α-quartz SiO2 in P3221, -1% biaxial strain in the (0001) plane / PBEsol / volume: 12.6 Å^3/atom; vs lab value: unstrained SiO2 (P3221): volume 12.56 Å³/atom (298 K, diffraction)
L12 trinickel silicide / WC / lowest ω_opt(Γ) (< 0 if imaginary): 203.7 cm-1
Hf4TiS6Se4 in P3m1, No. 156, -1% uniaxial strain parallel to [1-100] / r2SCAN+D3(BJ) / computed minimum vertical band gap: 0.450 eV
LiCaAs in P-6m2, No. 187 / PET-OMat-S (machine-learned potential) / volume: 21.7 Å^3/atom